Simulation summary

DFT-r2SCAN gives C4 Cr2 Si1 Ta1 in P3m1, no. 156 (under 4.5 GPa) a mean atomic volume of 11.4 Å³ per atom.

DFT-PBEsol gives Cu1 Ti1 Zr1 in I4mm, no. 107 a mean density of states in a window of roughly ±0.2 eV centred on E$_F$ of 0.633 states/eV per atom and a Fermi velocity averaged over the Fermi surface of 3.375 10⁵ m/s.

DFT-HSE06 gives Bi1 S2 Ti1 in P-6m2, no. 187 a mean atomic volume of 21.6 Å³ per atom.

rev-vdW-DF2 predicts that CaV2O6 in C2/m has a mean atomic volume of 13.9 Å³ per atom.

DFT-r2SCAN predicts that ordered In$_{0.75}$Ga$_{0.25}$Te$_{0.25}$S$_{0.75}$ in Pm, no. 6 (+1.5% equibiaxial strain in (001), other strain components zero) has a static relative permittivity of 15.3.

When unstrained CsMgCl3 (P63/mmc) is measured, the band gap is 8.5 eV. DFT-HSE06 gives CsMgCl3 in Pm-3m (on the lattice of CsCdCl3) a theoretical E$_{gap}$ of 4.88 eV.

DFT-PBEsol predicts that Al1 N3 W1 in P2$_1$/m, no. 11 has a theoretical E$_{gap}$ of 1.62 eV.

TPSS predicts that Ni$_2$SiO$_4$ spinel ((111)-plane biaxial strain: +1.5%) has a magnetization M of 0.57 Bohr magnetons per atom.

DFT-r2SCAN gives ordered Mg$_{0.8}$Zn$_{0.2}$Se in R-3m, no. 166 a harmonic mean of the directional hole effective masses of 0.624 m0.

DFT-r2SCAN predicts that Cu1 Mg1 Ni1 Zn1 in F-43m, no. 216 (under 2.5 GPa) has a mean atomic volume of 12.7 Å³ per atom.

SCAN+rVV10 gives ordered Hg$_{0.2}$Zn$_{0.8}$S in I-4m2, no. 119 a harmonic mean of the directional hole effective masses of 0.389 m0.

BEEF-vdW gives B19 TiPt a mean density of states in a window of roughly ±0.2 eV centred on E$_F$ of 1.095 states/eV per atom and a Fermi velocity averaged over the Fermi surface of 3.196 10⁵ m/s.